Relaxed structures from a DFT study of Ce on Hf's site in HfO2 (P42/nmc)

They can include metastable forms and reference structures, such as a clean host or a free molecule. Learned potentials proposed many of the starting structures, and made any amorphous part.

A periodic cell (CeHf19O40, charge -2, net moment 2 μB), relaxed in HSE06 with forces of up to 0.34 eV/Å left:
60
Lattice="3.5764 7.1528 -5.2019 3.5764 7.1528 5.2019 7.1528 -3.5764 -5.2019" pbc="T T T"
O 9.814 2.213 -8.348
O 8.189 4.41 -7.639
Hf 6.278 4.489 -6.445
Hf 9.841 4.709 -6.395
O 9.513 2.774 -5.76
O 13.71 9.769 -5.666
O 6.439 2.652 -5.555
O 6.183 6.291 -5.448
O 9.631 6.494 -5.342
O 11.597 8.176 -5.066
O 8.01 0.828 -4.955
O 7.998 4.598 -4.98
O 4.734 4.372 -4.873
O 7.724 8.118 -4.715
Hf 8.078 2.716 -4.06
Hf 4.456 6.263 -4.028
Hf 11.596 6.366 -4.005
Hf 7.981 9.983 -3.978
Hf 8.039 -0.918 -3.862
Hf 8.049 6.32 -3.796
Hf 11.528 9.818 -3.787
Hf 4.38 2.679 -3.727
O 9.85 2.886 -3.077
O 6.33 2.711 -2.901
O 9.924 6.052 -2.865
O 9.732 10.065 -2.891
O 6.219 -0.713 -2.8
O 2.527 2.706 -2.775
O 6.176 6.123 -2.847
O 6.258 9.9 -2.811
O 8.141 1.075 -2.453
O 4.176 7.885 -2.541
O 8.048 4.512 -2.362
O 11.429 8.065 -2.411
O 8.21 7.881 -2.298
O 8.019 11.769 -2.301
O 4.455 4.272 -2.225
O 4.483 1.175 -2.127
Hf 6.387 0.984 -1.409
Hf 6.288 4.439 -1.388
Hf 9.897 4.404 -1.426
Hf 2.605 4.515 -1.357
Ce 6.178 8.015 -1.274
Hf 6.225 11.549 -1.29
Hf 2.712 0.959 -1.174
Hf 9.818 7.969 -1.149
O 6.082 2.713 -0.248
O 2.626 2.759 -0.211
O 9.806 6.156 -0.212
O 6.303 6.034 -0.063
O 6.356 9.977 -0.015
O 0.927 0.956 0.228
O 8.17 4.279 0.175
O 4.184 4.622 0.304
O 4.29 8.032 0.313
O 8.156 8.015 0.448
Hf 8.092 6.061 1.215
Hf 4.628 6.278 1.465
O 6.454 6.223 2.445
O 4.589 7.871 2.898

A periodic cell (CeHf19O40, charge -3, net moment 1 μB), relaxed in HSE06 with forces of up to 0.13 eV/Å left:
60
Lattice="3.5764 7.1528 -5.2019 3.5764 7.1528 5.2019 7.1528 -3.5764 -5.2019" pbc="T T T"
O 9.82 2.174 -8.386
O 8.216 4.404 -7.659
Hf 6.273 4.492 -6.446
Hf 9.874 4.772 -6.403
O 9.501 2.79 -5.81
O 13.752 9.74 -5.713
O 6.468 2.644 -5.579
O 6.164 6.295 -5.461
O 9.591 6.538 -5.303
O 11.633 8.228 -5.089
O 8.016 0.804 -4.97
O 7.996 4.615 -4.999
O 4.775 4.349 -4.857
O 7.667 8.119 -4.651
Hf 8.097 2.717 -4.103
Hf 4.454 6.266 -4.069
Hf 11.596 6.377 -4.106
Hf 8.051 -0.922 -3.773
Hf 8.066 6.314 -3.772
Hf 11.524 9.825 -3.763
Hf 4.377 2.661 -3.69
O 9.861 2.95 -3.132
O 6.352 2.719 -2.914
O 9.965 6.021 -2.879
O 9.72 10.085 -2.893
O 6.188 -0.695 -2.814
O 2.498 2.697 -2.772
O 6.161 6.104 -2.846
O 6.31 9.884 -2.809
O 4.163 7.855 -2.578
O 8.19 1.137 -2.529
O 8.053 4.529 -2.367
O 11.409 8.084 -2.429
O 8.218 7.822 -2.255
O 8.004 11.779 -2.31
O 4.449 4.24 -2.211
O 4.507 1.196 -2.08
Hf 6.467 0.948 -1.431
Hf 6.291 4.412 -1.408
Hf 9.924 4.39 -1.443
Hf 2.587 4.517 -1.372
Ce 6.152 8.023 -1.279
Hf 6.192 11.484 -1.292
Hf 2.725 0.981 -1.157
Hf 9.832 7.948 -1.127
O 6.08 2.692 -0.249
O 2.653 2.779 -0.208
O 9.787 6.138 -0.214
O 6.321 6.02 -0.075
O 6.401 9.952 0.02
O 0.924 0.982 0.223
O 8.184 4.244 0.151
O 4.179 4.651 0.288
O 4.285 8.011 0.306
O 8.172 8.004 0.469
Hf 4.414 2.857 1.19
Hf 8.096 6.024 1.189
Hf 4.643 6.276 1.481
O 6.479 6.202 2.44
O 4.622 7.828 2.915

A periodic cell (CeHf19O40, charge -4), relaxed in HSE06 with forces of up to 0.15 eV/Å left:
60
Lattice="3.5764 7.1528 -5.2019 3.5764 7.1528 5.2019 7.1528 -3.5764 -5.2019" pbc="T T T"
O 9.842 2.185 -8.391
O 8.194 4.375 -7.687
Hf 6.274 4.486 -6.432
Hf 9.824 4.746 -6.424
O 9.385 2.758 -5.839
O 13.783 9.753 -5.703
O 6.465 2.62 -5.606
O 6.187 6.322 -5.455
O 9.548 6.512 -5.346
O 11.621 8.165 -5.088
O 7.968 4.607 -4.982
O 7.987 0.764 -4.945
O 4.875 4.372 -4.789
O 7.691 8.148 -4.633
Hf 8.088 2.694 -4.112
Hf 11.697 6.179 -4.103
Hf 4.489 6.265 -4.038
Hf 8.069 6.341 -3.768
Hf 11.528 9.752 -3.767
Hf 8.059 -0.943 -3.736
Hf 4.374 2.643 -3.697
O 9.858 2.886 -3.098
O 6.344 2.707 -2.919
O 9.95 6.074 -2.861
O 9.719 10.066 -2.911
O 6.182 -0.715 -2.809
O 6.183 6.128 -2.819
O 6.31 9.875 -2.782
O 2.54 2.766 -2.719
O 4.181 7.856 -2.559
O 8.145 1.098 -2.518
O 8.058 4.509 -2.381
O 11.43 8.109 -2.385
O 8.022 11.765 -2.29
O 4.465 4.263 -2.195
O 8.154 7.822 -2.202
O 4.501 1.198 -2.068
Hf 9.895 4.384 -1.45
Hf 6.438 0.933 -1.398
Hf 6.3 4.404 -1.415
Hf 2.589 4.511 -1.363
Hf 6.187 11.544 -1.332
Hf 2.73 1 -1.15
Hf 9.823 7.906 -1.144
Ce 6.1 8.063 -1.127
O 6.067 2.689 -0.262
O 2.667 2.786 -0.182
O 9.761 6.09 -0.22
O 6.333 5.999 -0.072
O 6.498 10.058 -0.024
O 8.172 4.205 0.144
O 0.953 0.981 0.239
O 4.17 4.691 0.312
O 4.001 7.91 0.268
O 8.229 7.983 0.483
Hf 4.409 2.903 1.216
Hf 8.091 5.992 1.191
Hf 4.696 6.356 1.461
O 6.498 6.175 2.48
O 4.603 7.918 2.889

A periodic cell (CeHf19O40, charge +2), relaxed in DD-RSH-CAM with forces of up to 0.12 eV/Å left:
60
Lattice="3.5764 7.1528 -5.2019 3.5764 7.1528 5.2019 7.1528 -3.5764 -5.2019" pbc="T T T"
O 9.911 2.903 -8.043
O 7.884 4.475 -7.668
Hf 6.139 4.46 -6.526
Hf 9.486 4.497 -6.491
O 6.294 2.666 -5.525
O 6.193 6.24 -5.491
O 13.486 9.781 -5.472
O 9.789 2.732 -5.409
O 9.724 6.286 -5.449
O 8.063 0.956 -5.042
O 4.542 4.393 -5.012
O 7.978 4.494 -5.013
O 7.967 8.067 -5.012
O 11.575 8.101 -5.014
Hf 8.027 -0.801 -4.027
Hf 8.028 2.71 -3.95
Hf 4.482 6.147 -4.025
Hf 8.049 9.818 -3.966
Hf 4.484 2.665 -3.896
Hf 8.106 6.297 -3.927
Hf 11.708 6.406 -3.862
Hf 11.676 9.896 -3.92
O 6.325 -1.158 -2.881
O 6.261 2.716 -2.881
O 9.919 6.244 -2.891
O 6.214 6.334 -2.876
O 6.207 9.755 -2.878
O 9.848 9.835 -2.935
O 2.725 2.599 -2.836
O 9.764 2.662 -2.834
O 8.24 8.02 -2.503
O 4.516 0.788 -2.384
O 7.976 0.848 -2.429
O 4.456 4.493 -2.413
O 8.048 4.551 -2.409
O 11.751 8.089 -2.443
O 7.967 11.607 -2.41
Hf 6.261 4.471 -1.374
Hf 9.986 8.063 -1.368
Hf 6.156 11.618 -1.352
Hf 2.699 0.88 -1.318
Hf 6.241 0.911 -1.288
Hf 9.826 4.475 -1.319
Ce 6.52 8.026 -1.279
Hf 2.756 4.524 -1.247
O 4.362 8.08 -1.059
O 2.63 2.711 -0.292
O 6.194 2.718 -0.305
O 9.949 6.281 -0.321
O 6.33 6.13 -0.172
O 6.253 9.935 -0.166
O 8.174 4.445 0.182
O 4.392 4.479 0.218
O 8.153 8.023 0.258
O 4.504 8.058 0.348
O 0.93 0.886 0.444
Hf 8.031 6.197 1.318
Hf 4.426 6.16 1.395
O 6.227 6.26 2.348
O 4.465 7.977 2.88

A periodic cell (CeHf19O40), relaxed in DD-RSH-CAM with forces of up to 0.12 eV/Å left:
60
Lattice="3.5764 7.1528 -5.2019 3.5764 7.1528 5.2019 7.1528 -3.5764 -5.2019" pbc="T T T"
O 9.817 2.601 -8.078
O 8.076 4.511 -7.538
Hf 6.263 4.475 -6.489
Hf 9.81 4.468 -6.472
O 6.289 2.673 -5.48
O 9.81 2.687 -5.479
O 6.294 6.269 -5.466
O 9.799 6.262 -5.482
O 13.454 9.808 -5.47
O 8.047 8.06 -4.961
O 8.05 0.895 -4.933
O 4.56 4.469 -4.925
O 8.046 4.467 -4.934
O 11.548 8.063 -4.93
Hf 8.038 -0.908 -3.931
Hf 4.461 2.691 -3.878
Hf 8.048 2.68 -3.901
Hf 4.448 6.255 -3.922
Hf 8.058 6.27 -3.929
Hf 11.624 6.28 -3.881
Hf 8.073 9.834 -3.921
Hf 11.625 9.834 -3.904
O 6.262 -0.8 -2.884
O 6.261 2.676 -2.873
O 9.836 2.688 -2.873
O 6.256 6.224 -2.877
O 9.835 6.164 -2.884
O 6.265 9.868 -2.877
O 9.856 9.915 -2.877
O 2.671 2.681 -2.848
O 4.368 8.047 -2.415
O 8.154 8.045 -2.418
O 4.459 0.925 -2.341
O 8.06 0.926 -2.326
O 4.469 4.432 -2.326
O 8.04 4.436 -2.326
O 11.599 8.003 -2.336
O 8.054 11.662 -2.326
Hf 2.685 0.892 -1.302
Hf 6.256 0.893 -1.322
Hf 6.261 4.442 -1.332
Hf 2.683 4.462 -1.288
Hf 9.844 4.467 -1.321
Ce 6.261 8.045 -1.307
Hf 9.864 8.045 -1.27
Hf 6.263 11.647 -1.332
O 2.652 2.668 -0.264
O 6.223 2.705 -0.268
O 9.877 6.252 -0.281
O 6.261 6.155 -0.188
O 6.262 9.935 -0.189
O 0.898 0.878 0.243
O 4.384 4.468 0.277
O 8.127 4.451 0.272
O 4.44 8.049 0.273
O 8.081 8.04 0.272
Hf 4.484 6.244 1.326
Hf 8.05 6.233 1.319
O 6.275 6.259 2.355
O 4.487 8.016 2.862

A periodic cell (CeHf19O40, charge -1, net moment 1 μB), relaxed in DD-RSH-CAM with forces of up to 0.11 eV/Å left:
60
Lattice="3.5764 7.1528 -5.2019 3.5764 7.1528 5.2019 7.1528 -3.5764 -5.2019" pbc="T T T"
O 9.803 2.484 -8.115
O 8.113 4.516 -7.541
Hf 6.286 4.491 -6.461
Hf 9.808 4.504 -6.434
O 6.387 2.674 -5.516
O 9.677 2.709 -5.527
O 6.295 6.305 -5.451
O 9.788 6.301 -5.483
O 13.502 9.773 -5.487
O 8.039 8.088 -4.971
O 8.049 0.867 -4.914
O 4.665 4.452 -4.889
O 8.018 4.518 -4.914
O 11.453 8.103 -4.919
Hf 8.022 -0.932 -3.928
Hf 8.036 2.692 -3.923
Hf 4.431 6.252 -3.938
Hf 8.045 6.318 -3.923
Hf 11.588 6.312 -3.897
Hf 11.607 9.842 -3.876
Hf 8.057 9.865 -3.931
Hf 4.394 2.702 -3.828
O 6.249 -0.713 -2.885
O 6.238 2.675 -2.894
O 9.836 2.708 -2.903
O 9.823 6.082 -2.893
O 6.239 6.171 -2.886
O 6.248 9.932 -2.883
O 9.84 10.023 -2.897
O 2.604 2.687 -2.809
O 4.258 8.036 -2.48
O 8.231 8.057 -2.475
O 4.428 0.994 -2.324
O 8.048 0.991 -2.306
O 4.435 4.389 -2.291
O 8.025 4.389 -2.306
O 11.531 8.002 -2.337
O 8.059 11.707 -2.294
Hf 6.242 4.46 -1.368
Hf 6.251 11.645 -1.361
Hf 2.672 0.907 -1.289
Hf 6.236 0.948 -1.333
Hf 9.837 4.437 -1.336
Hf 2.629 4.469 -1.268
Ce 6.25 8.052 -1.288
Hf 9.834 8.039 -1.231
O 6.165 2.762 -0.27
O 9.859 6.236 -0.283
O 2.63 2.658 -0.246
O 6.264 6.059 -0.106
O 6.242 10.044 -0.105
O 0.885 0.877 0.225
O 8.212 4.425 0.287
O 4.258 4.508 0.312
O 4.363 8.043 0.302
O 8.131 8.063 0.308
Hf 8.061 6.217 1.299
Hf 4.527 6.255 1.377
O 6.316 6.262 2.392
O 4.496 7.963 2.872

A periodic cell (CeHf19O40, charge -4, net moment 2 μB), relaxed in DD-RSH-CAM with forces of up to 0.16 eV/Å left:
60
Lattice="3.5764 7.1528 -5.2019 3.5764 7.1528 5.2019 7.1528 -3.5764 -5.2019" pbc="T T T"
O 9.807 2.789 -8.134
O 7.965 4.492 -7.527
Hf 9.859 4.533 -6.681
Hf 6.268 4.465 -6.299
O 9.433 6.323 -5.798
O 9.711 2.815 -5.491
O 13.268 9.653 -5.464
O 6.438 2.551 -5.423
O 6.368 6.372 -5.418
O 8.071 8.251 -5.041
O 8.223 0.865 -4.813
O 7.881 4.494 -4.825
O 11.194 8.056 -4.824
O 4.795 4.43 -4.667
Hf 8.007 -1.081 -4.064
Hf 4.387 2.419 -4.07
Hf 8.133 6.422 -4.088
Hf 8.012 2.686 -3.886
Hf 11.635 9.862 -3.918
Hf 8.075 9.926 -3.754
Hf 4.568 6.182 -3.732
Hf 11.845 6.296 -3.748
O 6.224 -1.096 -3.141
O 9.857 6.232 -3.069
O 6.169 9.936 -2.871
O 9.967 2.624 -2.83
O 6.131 2.744 -2.78
O 6.445 6.151 -2.834
O 9.907 9.83 -2.823
O 2.882 2.856 -2.623
O 8.188 8.061 -2.56
O 4.472 8.024 -2.501
O 4.499 0.754 -2.416
O 7.92 1.024 -2.29
O 8.147 4.222 -2.306
O 11.721 8.039 -2.313
O 4.478 4.882 -2.001
O 8.059 11.283 -2.038
Hf 6.185 11.613 -1.479
Hf 2.708 0.89 -1.439
Hf 6.374 4.509 -1.416
Hf 9.864 8.006 -1.402
Hf 9.889 4.329 -1.263
Hf 6.192 1.104 -1.209
Hf 2.69 4.439 -1.074
Ce 6.36 8.123 -1.134
O 10.316 6.186 -0.594
O 2.548 2.545 -0.232
O 6.177 2.918 -0.167
O 6.171 6.012 -0.03
O 6.148 10.241 -0.004
O 4.177 8.264 0.138
O 0.808 0.65 0.175
O 8.229 4.529 0.23
O 8.45 7.695 0.164
O 4.101 4.532 0.571
Hf 4.502 6.52 1.2
Hf 7.808 6.228 1.437
O 6.042 6.077 2.565
O 4.478 8.125 2.776

A periodic cell (CeHf19O40, charge +1, net moment 1 μB), relaxed in DD-RSH-CAM with forces of up to 0.24 eV/Å left:
60
Lattice="3.5764 7.1528 -5.2019 3.5764 7.1528 5.2019 7.1528 -3.5764 -5.2019" pbc="T T T"
O 9.822 2.589 -8.074
O 8.09 4.467 -7.584
Hf 6.297 4.465 -6.56
Hf 9.808 4.504 -6.486
O 6.334 2.678 -5.507
O 9.867 2.731 -5.477
O 9.811 6.274 -5.456
O 13.553 9.772 -5.466
O 6.228 6.23 -5.441
O 8.071 0.912 -4.973
O 8.054 4.49 -4.981
O 7.987 8.029 -4.95
O 11.593 8.047 -4.993
O 4.692 4.448 -4.836
Hf 8.012 2.714 -3.951
Hf 8.025 -0.856 -3.928
Hf 8.025 6.253 -3.912
Hf 11.562 6.313 -3.86
Hf 4.429 6.381 -3.89
Hf 8.049 9.827 -3.949
Hf 11.616 9.797 -3.893
Hf 4.417 2.592 -3.771
O 6.232 -0.837 -2.865
O 6.274 2.683 -2.874
O 9.786 2.661 -2.887
O 6.23 6.227 -2.854
O 9.826 6.164 -2.856
O 6.252 9.888 -2.86
O 9.836 9.928 -2.898
O 2.597 2.61 -2.83
O 7.997 0.88 -2.393
O 8.022 4.459 -2.36
O 4.373 8.04 -2.426
O 8.153 8.046 -2.412
O 11.592 8.032 -2.373
O 4.448 0.975 -2.319
O 4.442 4.357 -2.296
O 8.049 11.706 -2.296
Hf 6.188 11.687 -1.438
Hf 2.652 0.891 -1.28
Hf 6.234 0.887 -1.32
Hf 6.234 4.424 -1.331
Hf 2.682 4.491 -1.262
Hf 9.818 4.452 -1.325
Hf 9.865 8.045 -1.27
Ce 6.289 8.057 -1.275
O 2.662 2.683 -0.251
O 6.201 2.674 -0.266
O 9.866 6.246 -0.269
O 6.276 6.139 -0.181
O 6.531 10.082 -0.176
O 0.911 0.929 0.241
O 8.145 4.394 0.231
O 4.387 4.479 0.298
O 8.099 8.01 0.291
O 4.521 8.117 0.279
Hf 8.054 6.17 1.276
Hf 4.488 6.268 1.342
O 6.309 6.253 2.359
O 4.451 7.93 2.874

A periodic cell (CeHf19O40, charge -2), relaxed in DD-RSH-CAM:
60
Lattice="3.5764 7.1528 -5.2019 3.5764 7.1528 5.2019 7.1528 -3.5764 -5.2019" pbc="T T T"
O 9.814 2.225 -8.351
O 8.191 4.412 -7.63
Hf 6.271 4.485 -6.447
Hf 9.862 4.728 -6.398
O 9.521 2.776 -5.76
O 13.696 9.763 -5.676
O 6.438 2.646 -5.562
O 6.174 6.291 -5.455
O 9.618 6.493 -5.326
O 11.617 8.182 -5.064
O 8.005 0.821 -4.965
O 7.986 4.597 -4.976
O 4.738 4.369 -4.862
O 7.721 8.116 -4.686
Hf 8.079 2.713 -4.073
Hf 4.453 6.255 -4.042
Hf 11.597 6.36 -4.044
Hf 7.997 9.992 -3.997
Hf 8.045 -0.904 -3.829
Hf 8.048 6.311 -3.789
Hf 11.532 9.828 -3.78
Hf 4.394 2.669 -3.714
O 9.848 2.917 -3.089
O 6.338 2.715 -2.899
O 9.925 6.08 -2.861
O 9.727 10.044 -2.89
O 6.213 -0.727 -2.808
O 2.529 2.712 -2.79
O 6.174 6.153 -2.832
O 6.29 9.864 -2.815
O 8.158 1.094 -2.489
O 4.211 7.837 -2.52
O 8.044 4.534 -2.354
O 11.434 8.078 -2.412
O 8.003 11.758 -2.3
O 4.457 4.276 -2.228
O 8.138 7.859 -2.229
O 4.492 1.163 -2.113
Hf 6.419 0.956 -1.411
Hf 6.285 4.44 -1.382
Hf 9.899 4.404 -1.425
Hf 2.602 4.521 -1.368
Ce 6.103 8.073 -1.283
Hf 6.202 11.512 -1.289
Hf 2.715 0.967 -1.162
Hf 9.818 7.96 -1.157
O 6.089 2.698 -0.259
O 2.642 2.77 -0.214
O 9.795 6.155 -0.213
O 6.296 6.105 -0.113
O 6.406 9.927 -0.026
O 0.923 0.965 0.249
O 8.133 4.295 0.18
O 4.219 4.63 0.294
O 4.312 8.011 0.316
O 8.152 8.008 0.454
Hf 8.084 6.069 1.215
Hf 4.615 6.274 1.473
O 6.439 6.201 2.427
O 4.592 7.872 2.913

A periodic cell (CeHf19O40, charge -2, net moment 2 μB), relaxed in DD-RSH-CAM with forces of up to 0.15 eV/Å left:
60
Lattice="3.5764 7.1528 -5.2019 3.5764 7.1528 5.2019 7.1528 -3.5764 -5.2019" pbc="T T T"
O 9.815 2.221 -8.343
O 8.184 4.412 -7.629
Hf 6.276 4.493 -6.448
Hf 9.831 4.698 -6.395
O 9.516 2.767 -5.752
O 13.703 9.775 -5.662
O 6.436 2.655 -5.556
O 6.182 6.291 -5.452
O 9.631 6.485 -5.349
O 11.594 8.172 -5.057
O 8.006 0.828 -4.951
O 7.994 4.589 -4.971
O 4.733 4.38 -4.868
O 7.728 8.115 -4.72
Hf 8.074 2.711 -4.058
Hf 4.456 6.266 -4.027
Hf 11.6 6.359 -4.005
Hf 7.985 9.98 -3.981
Hf 8.041 -0.911 -3.863
Hf 8.053 6.317 -3.803
Hf 11.533 9.823 -3.788
Hf 4.383 2.679 -3.732
O 9.843 2.886 -3.073
O 6.329 2.709 -2.905
O 9.925 6.052 -2.87
O 9.736 10.066 -2.898
O 6.223 -0.719 -2.806
O 2.53 2.708 -2.783
O 6.182 6.121 -2.849
O 6.262 9.909 -2.82
O 4.179 7.883 -2.529
O 8.136 1.074 -2.447
O 8.045 4.519 -2.352
O 11.436 8.07 -2.406
O 8.223 7.883 -2.307
O 8.017 11.77 -2.297
O 4.455 4.27 -2.227
O 4.481 1.168 -2.132
Hf 6.381 0.98 -1.408
Hf 6.284 4.43 -1.383
Hf 9.895 4.405 -1.427
Hf 2.608 4.512 -1.36
Ce 6.175 8.026 -1.272
Hf 6.225 11.559 -1.292
Hf 2.712 0.959 -1.174
Hf 9.825 7.973 -1.15
O 6.086 2.707 -0.253
O 2.629 2.76 -0.218
O 9.804 6.158 -0.218
O 6.299 6.029 -0.069
O 6.361 9.987 -0.022
O 0.933 0.959 0.238
O 8.167 4.29 0.186
O 4.194 4.617 0.308
O 4.291 8.03 0.318
O 8.159 8.013 0.441
Hf 8.087 6.069 1.221
Hf 4.616 6.276 1.466
O 6.443 6.215 2.435
O 4.587 7.87 2.905

A periodic cell (CeHf19O40, charge -3, net moment 1 μB), relaxed in DD-RSH-CAM with forces of up to 0.13 eV/Å left:
60
Lattice="3.5764 7.1528 -5.2019 3.5764 7.1528 5.2019 7.1528 -3.5764 -5.2019" pbc="T T T"
O 9.823 2.178 -8.383
O 8.213 4.408 -7.654
Hf 6.271 4.492 -6.446
Hf 9.872 4.762 -6.403
O 9.502 2.784 -5.804
O 13.749 9.743 -5.711
O 6.469 2.646 -5.582
O 6.164 6.294 -5.464
O 9.591 6.528 -5.307
O 11.624 8.225 -5.082
O 8.014 0.804 -4.967
O 7.995 4.61 -4.994
O 4.775 4.353 -4.854
O 7.67 8.116 -4.654
Hf 8.094 2.714 -4.099
Hf 4.455 6.267 -4.071
Hf 11.599 6.375 -4.101
Hf 8.05 -0.92 -3.778
Hf 8.071 6.311 -3.774
Hf 11.529 9.826 -3.763
Hf 4.377 2.664 -3.693
O 9.858 2.947 -3.128
O 6.349 2.72 -2.915
O 9.969 6.019 -2.882
O 9.723 10.086 -2.901
O 6.188 -0.698 -2.817
O 2.502 2.699 -2.775
O 6.166 6.109 -2.848
O 6.31 9.901 -2.824
O 4.161 7.857 -2.579
O 8.18 1.139 -2.522
O 8.054 4.53 -2.363
O 11.415 8.086 -2.423
O 8.226 7.815 -2.256
O 8.004 11.779 -2.304
O 4.452 4.241 -2.211
O 4.503 1.196 -2.083
Hf 6.458 0.945 -1.429
Hf 6.293 4.414 -1.409
Hf 9.921 4.392 -1.443
Hf 2.593 4.515 -1.372
Ce 6.149 8.029 -1.284
Hf 6.188 11.49 -1.295
Hf 2.723 0.978 -1.157
Hf 9.835 7.95 -1.127
O 6.082 2.695 -0.258
O 2.656 2.776 -0.215
O 9.785 6.14 -0.218
O 6.323 6.014 -0.077
O 6.399 9.962 0.018
O 0.928 0.982 0.227
O 8.186 4.247 0.162
O 4.182 4.645 0.294
O 4.288 8.009 0.313
O 8.174 8.005 0.468
Hf 4.416 2.853 1.186
Hf 8.092 6.029 1.189
Hf 4.637 6.272 1.482
O 6.473 6.199 2.434
O 4.619 7.824 2.92

A periodic cell (CeHf19O40, charge -4), relaxed in DD-RSH-CAM with forces of up to 0.19 eV/Å left:
60
Lattice="3.5764 7.1528 -5.2019 3.5764 7.1528 5.2019 7.1528 -3.5764 -5.2019" pbc="T T T"
O 9.85 2.223 -8.377
O 8.181 4.373 -7.665
Hf 6.277 4.487 -6.423
Hf 9.82 4.716 -6.42
O 9.377 2.736 -5.815
O 13.772 9.77 -5.692
O 6.452 2.621 -5.587
O 6.195 6.331 -5.471
O 9.53 6.485 -5.376
O 11.615 8.163 -5.081
O 7.961 4.592 -4.962
O 7.968 0.757 -4.942
O 4.886 4.397 -4.781
O 7.714 8.149 -4.641
Hf 8.076 2.681 -4.105
Hf 11.743 6.134 -4.134
Hf 4.504 6.278 -4.034
Hf 8.052 -0.942 -3.76
Hf 8.077 6.338 -3.769
Hf 11.53 9.756 -3.764
Hf 4.385 2.651 -3.712
O 9.851 2.843 -3.069
O 6.342 2.711 -2.907
O 9.953 6.096 -2.87
O 9.714 10.026 -2.905
O 6.193 -0.737 -2.815
O 6.185 6.132 -2.822
O 6.289 9.869 -2.787
O 2.554 2.768 -2.731
O 8.118 1.067 -2.51
O 4.209 7.878 -2.547
O 8.064 4.519 -2.369
O 11.448 8.152 -2.352
O 8.02 11.739 -2.287
O 4.469 4.271 -2.206
O 8.123 7.806 -2.181
O 4.495 1.173 -2.088
Hf 9.89 4.401 -1.455
Hf 6.419 0.929 -1.38
Hf 6.298 4.415 -1.409
Hf 2.597 4.51 -1.38
Hf 6.181 11.57 -1.343
Hf 2.727 1.01 -1.15
Hf 9.816 7.918 -1.159
Ce 6.092 8.074 -1.113
O 6.064 2.692 -0.27
O 2.68 2.797 -0.187
O 9.761 6.096 -0.23
O 6.34 6.033 -0.099
O 6.542 10.082 -0.057
O 0.972 0.988 0.237
O 8.149 4.228 0.163
O 4.217 4.68 0.308
O 3.974 7.871 0.277
O 8.244 7.993 0.475
Hf 4.409 2.895 1.222
Hf 8.074 6.024 1.195
Hf 4.688 6.348 1.457
O 6.475 6.139 2.463
O 4.599 7.927 2.878

A periodic cell (CeHf19O40, charge -4, net moment 2 μB), relaxed in DD-RSH-CAM:
60
Lattice="3.5764 7.1528 -5.2019 3.5764 7.1528 5.2019 7.1528 -3.5764 -5.2019" pbc="T T T"
O 9.846 2.197 -8.382
O 8.179 4.379 -7.656
Hf 6.277 4.489 -6.418
Hf 9.826 4.731 -6.413
O 9.398 2.745 -5.814
O 13.785 9.755 -5.695
O 6.446 2.619 -5.581
O 6.194 6.324 -5.464
O 9.534 6.491 -5.344
O 11.612 8.179 -5.08
O 7.964 4.588 -4.962
O 7.976 0.762 -4.942
O 4.895 4.392 -4.776
O 7.697 8.139 -4.651
Hf 8.078 2.679 -4.105
Hf 11.693 6.197 -4.126
Hf 4.492 6.277 -4.043
Hf 8.077 6.333 -3.763
Hf 11.531 9.764 -3.759
Hf 8.032 -0.936 -3.743
Hf 4.397 2.667 -3.708
O 9.846 2.846 -3.068
O 6.349 2.726 -2.908
O 9.965 6.069 -2.864
O 9.721 10.047 -2.904
O 6.169 -0.724 -2.807
O 6.184 6.126 -2.822
O 6.292 9.912 -2.816
O 2.548 2.754 -2.748
O 4.164 7.863 -2.571
O 8.111 1.094 -2.519
O 8.072 4.532 -2.356
O 11.445 8.121 -2.37
O 8.027 11.757 -2.282
O 4.466 4.261 -2.196
O 8.186 7.828 -2.23
O 4.5 1.189 -2.088
Hf 6.423 0.921 -1.385
Hf 6.302 4.41 -1.409
Hf 9.907 4.397 -1.438
Hf 2.599 4.505 -1.376
Hf 6.168 11.555 -1.351
Hf 2.728 1 -1.159
Ce 6.116 8.071 -1.179
Hf 9.832 7.919 -1.149
O 6.068 2.694 -0.264
O 2.675 2.785 -0.21
O 9.762 6.105 -0.218
O 6.329 5.992 -0.061
O 6.517 10.095 -0.029
O 0.958 0.99 0.227
O 8.178 4.216 0.168
O 4.183 4.666 0.316
O 4.04 7.881 0.271
O 8.208 7.989 0.473
Hf 4.411 2.875 1.213
Hf 8.075 6.01 1.197
Hf 4.665 6.305 1.476
O 6.475 6.175 2.467
O 4.602 7.901 2.882
